{"compound": "ScAgC₂", "space_group": "P4/nmm", "method": "PET-MAD-S 1.6 (machine-learned potential)", "formation energy [eV/atom]": 0.11}
{"compound": "Sn3Si5", "space_group": "P-43m", "method": "PBEsol", "formation energy [eV/atom]": 0.13}
{"compound": "Pb2SSe", "space_group": "Fd-3m", "experiment": "PbS0.5Se0.5 (alloy, Fm-3m): band gap 0.33 eV (300 K)", "method": "HSE06@PBE", "calculated band gap [eV]": 0.60}
{"compound": "rock-salt CaSe", "experiment": "a = 5.91 Å (rocksalt), density 3.82 g/cm³", "method": "PBE", "lattice constant a [Å]": 5.965, "density [g/cm³]": 3.726, "mean distance to the nearest neighbour [Å]": 2.982}
{"compound": "RbMnHg₃F₉", "space_group": "P6̄c2", "method": "PBE+U", "calculated gap between filled and empty bands at the mesh's k-points, which can be wider than the band gap (0 if under 0.1 eV) [eV]": 0.80}
{"compound": "HfTiO₄", "space_group": "Pc", "system": "ε_biax = -1.6% in the (001) plane", "method": "PET-OMat-S (machine-learned potential)", "remark": "without LO-TO splitting", "highest zone-center phonon [cm-1]": 777}
{"compound": "In₂Al₂S₅O", "space_group": "C2", "system": "uniaxial strain ∥ [100]: +2%", "method": "PBEsol", "longest distance from Al to its first shell of neighbours [Å]": 2.037, "mean transverse strain [%]": -0.650}
{"compound": "Ti₄Si₃Ge", "space_group": "C2/m", "method": "r2SCAN", "remark": "doubtful: it includes the strain energy of another functional's geometry", "energy relative to the Fmmm order [meV/atom]": -7.991}